DFT results

* (010) GaAlNP surface (Cm, no. 8), slab thickness = 3.5 Å: PBE+D3 electron affinity (EA) 3.10 eV
* Ru$_2$CoNi (Pmmm, no. 47): PBE (remark: doubtful) total magnetic moment per atom 0.35 μB/atom
* ZB indium monophosphide: PBE+D3 atomic volume 26.4 Å³ per atom; vs measured: volume 25.27 Å³/atom (diffraction)
* (101) Ni$_2$TlS$_2$ surface (I4/mmm, no. 139), slab thickness = 3.6 Å: PBEsol surface energy per unit area 0.46 J m-2
* SrPbZrTiO6 (Pmm2): PBEsol atomic volume 13.3 Å³ per atom
* InScGa$_2$Al$_2$N$_6$ (Cm, no. 8): HSEsol (remark: doubtful: it includes the strain energy of another functional's geometry) alloy formation enthalpy from the Cm parent compounds InGa$_3$Al$_2$N$_6$ and InSc$_3$Al$_2$N$_6$ 12.86 meV/atom
* CrFeAl$_2$ (P4/mmm, no. 123), W substituting for Cr (W$_\text{Cr}$), substitution level 1/8: LDA (remark: doubtful) total magnetization of the cell 1.095 Bohr magnetons
* Pd3P, (010) film, about 7 Å thick: r2SCAN+SOC work function Φ 4.65 eV
* ordered KAgSi$_{0.5}$Ge$_{0.5}$O$_3$ (C2, no. 5): PBEsol lattice parameter a 6.151 Å, unit cell dimension b 11.13 Å, c-axis lattice parameter 5.187 Å
* Nb$_2$O$_5$ (diniobium pentoxide) (Pmmn, no. 59), (010) facet, slab thickness = 19.3 Å: BLYP theoretical E$_g$^dir 1.839 eV; vs measured: bulk Nb2O5 (orthorhombic, Pbam): band gap 3.5 eV
* rutile SnO2 (P42/mnm), neutral Sn vacancy, 24-atom cell, Sn-rich: PET-OMat-S (machine-learned potential) E$_{form}$ 11.68 eV
* IrCuAl$_2$ (Cmme, no. 67), neutral Cu on the Ir site (Cu$_\text{Ir}$), 32-atom host supercell, chemical potentials taken from the elemental phases: r2SCAN+SOC (remark: doubtful: it includes the strain energy of another functional's geometry) E$_{form}$ 3.00 eV
* BaSrTiSnO$_6$ (F$\bar{4}$3m, no. 216): PBEsol theoretical widest band gap in the vicinity of the Fermi level 3.085 eV, theoretical HOMO-LUMO energy gap ΔE$_{HL}$ 3.085 eV
* (0001) beta-trisilicon tetranitride surface (P6$_3$/m, no. 176), slab thickness = 7.3 Å: PBE IP 5.76 eV
* perovskite KMgF3 (Pm-3m), neutral F vacancy, 40-atom cell, from the pure elements: r2SCAN E$_{form}$ 7.24 eV
* ordered Sn$_{0.375}$Si$_{0.125}$Ge$_{0.5}$ (P3m1, no. 156), Ga substituting for Si (Ga$_\text{Si}$), substitution level 1/4: r2SCAN+rVV10 electronic density of states near the Fermi level (within about 0.4 eV) 0.114 states/eV per atom
* Zn2GaAl3O8 (P1), neutral Al-on-Zn antisite (site 1 of 2), 28-atom cell: r2SCAN theoretical widest band gap in the vicinity of the Fermi level 3.251 eV, theoretical HOMO-LUMO energy gap ΔE$_{HL}$ 0.000 eV
* SnS (stannous sulfide) (Pnma, no. 62): PBE0@PBE theoretical bandgap energy 1.63 eV; vs measured: band gap 1.11 eV (orthorhombic, single crystal, 77 K, indirect, optical absorption)
* MnFe$_2$Pt$_4$Ni$_5$ (P4mm, no. 99): r2SCAN+rVV10 (remark: doubtful: it includes the strain energy of another functional's geometry) ΔH$_f$ -0.26 eV atom⁻¹
* quartz (silicon(IV) oxide) (P3$_2$21, no. 154), (0001) facet, slab thickness = 5.5 Å: PBE IP 8.26 eV; vs measured: SiO2 (amorphous): ionisation energy 9.4 eV
* Te, (0001) film, about 14 Å thick, with Se for the outermost Te: PBEsol+D3(BJ) electronic density of states near the Fermi level (within about 0.2 eV) 0.388 states/eV per atom
* CoAl6 (C2/m): EAM (force field) atomic volume 15.0 Å³ per atom
* NbW$_2$MoS$_8$ (Pmm2, no. 25), neutral O at an interstitial site (O$_\text{i}$), 24-atom host supercell, chemical potentials taken from the elemental phases: PBE+D3(BJ) E$_{form}$ 0.90 eV
* TiMoN$_2$ (P$\bar{6}$m2, no. 187): PBE electronic density of states near the Fermi level (within about 0.2 eV) 0.564 states/eV per atom, average band velocity magnitude at E$_F$ 2.738 10⁵ m/s